- hexagonal NbReB4 in No. 187, neutral Nb vacancy (V_{Nb}), relative to the pure elements, supercell of 48 atoms: MACE-MPA-0 (machine-learned potential) formation enthalpy 4.5 eV
- rhombohedral scandium orthoaluminate in No. 155, neutral Al vacancy (V_{Al}), relative to the pure elements, supercell of 40 atoms: SevenNet-l3i5 (machine-learned potential) formation enthalpy 10.4 eV
- tetragonal TiVO4(100) surface in No. 113, 9.1 Å thick film: r2SCAN+D3(BJ)-ATM (remark: doubtful: it includes the strain energy of another functional's geometry) surface energy γ 0.9 J m⁻²
- MgCd3Te4 in R3m, (11-20) surface, 6.9 Å film: DFT-LDA E_vac − E_CBM 3.6 eV
- tetragonal Hf2Au in No. 139: r2SCAN+rVV10 near-Fermi-level density of states (DOS, window half-width ≈ 0.4 eV) 0.410 states/eV per atom
- monoclinic NiP2 in C2/c: GGA-PBEsol cell volume per atom 14 Å³ per atom [measured: volume = 14.59 Å³/atom (diffraction)]
- α-elemental tin, neutral vacancy (V_{Sn}), relative to the pure elements, supercell of 32 atoms: GFN1-xTB (tight binding) formation enthalpy 1.4 eV [measured: Sn (β, I41/amd): vacancy formation energy = 0.51 eV]
- ordered Al0.75Ga0.25Te, sheet: r²SCAN average nearest-neighbor distance 2.587 Å, thickness excluding van der Waals radii 3.588 Å, lattice constant a 5.459 Å, lattice constant b 7.955 Å, average nearest-neighbor distance around Al (CN = 4) 2.640 Å, average nearest-neighbor distance around Ga (CN = 4) 2.670 Å
- cubic aluminium antimonide: GGA-PBEsol cell volume per atom 29 Å³ per atom [measured: volume = 28.86 Å³/atom (diffraction)]
- monoclinic KSbO2 in No. 15: HSE calculated minimum vertical band gap 2.852 eV
- rhombohedral GaBP2(11-20) surface in No. 160, 3.5 Å thick film: DFT-LDA ionization energy 5.8 eV
- hexagonal TaVN2 in No. 187: GGA-PBE frequency of the lowest Γ-point optical mode (negative values denote imaginary frequencies) 218.2 1/cm
- AgReO4 in I41/a, (001) surface, 5.7 Å film: SCAN (remark: doubtful: it includes the strain energy of another functional's geometry) surface energy γ 0.3 J m⁻²
- GaAl4P3As2 in Imm2, (100) surface, 7.9 Å film: MS2 ionization energy 5.8 eV
- monoclinic ordered W0.5Mo0.5Te2 in No. 11, neutral Te vacancy (V_{Te}) (site 4 of 4), supercell size: 24 atoms: rev-vdW-DF2 near-Fermi-level density of states (DOS, window half-width ≈ 0.4 eV) 0.339 states/eV per atom
- tetragonal SnPb3O4 in No. 107, sheet, 1-layer slab: DFT-LDA (remark: doubtful) ionization energy 4.5 eV